When Sr2HfPbO6 (I4/m, No. 87) is calculated with r2SCAN (remark: doubtful), the direction-averaged hole mass mh (harmonic mean) is 1.391 m_0. We ran PBE on ScYSi2O7 (C2, No. 5) (remark: doubtful) and found that its direction-averaged hole mass mh (harmonic mean) is 2.333 m_0. When Ga2Al2P3As (Cm) is calculated with PBE, the effective mass of electrons is 0.14 m_0. When 24R-SiC (biaxially strained by -0.75% in the (0001) plane) is calculated with PBEsol, the V/N is 10.2 Å³/atom. In experiments on unstrained SiC (24-layer polytype, R3m), the volume is 10.37 Å³/atom (diffraction). We ran LDA on SnOS (P213, No. 198) and found that its calculated band gap is 0.18 eV. We ran MACE-MPA-0 (machine-learned potential) on PdNiSi2 (Pm, No. 6) and found that its V/N is 13.4 Å³/atom. When LiAlF4 (R-3m, No. 166) is calculated with PBE, the volumetric mass density is 3.085 g cm⁻³, the mean nearest-neighbour (NN) spacing is 1.960 Å, the unit-cell edge length a is 3.586 Å, the c is 15.94 Å and the Al-site bond length averaged over the 8 nearest neighbours is 2.026 Å. We ran MACE-MPA-0 (machine-learned potential) on CoAgAl2 (P4/mmm, No. 123) (uniaxial ε_[001] = +2%, ε⊥ = 0) and found that its minimum optical phonon frequency ω_min at the Γ point (imaginary modes negative) is 73.79 cm^-1. We ran LDA on Sn2SSe (P3m1) (on the lattice of Pb2SSe) and found that its density of states within about 0.2 eV of the Fermi energy is 0.092 states/eV per atom. When SnGeSiN4 (Pm, No. 6) is calculated with MACE-MPA-0 (machine-learned potential), the enthalpy of formation is -0.29 eV per atom. When MgZnSi2N4 (Pc, No. 7) (under 5 GPa pressure) is calculated with PBEsol, the effective mass of electrons is 0.36 m_0. When defect chalcopyrite CdGa2Te4 is calculated with PBE, the effective mass of electrons is 0.11 m_0.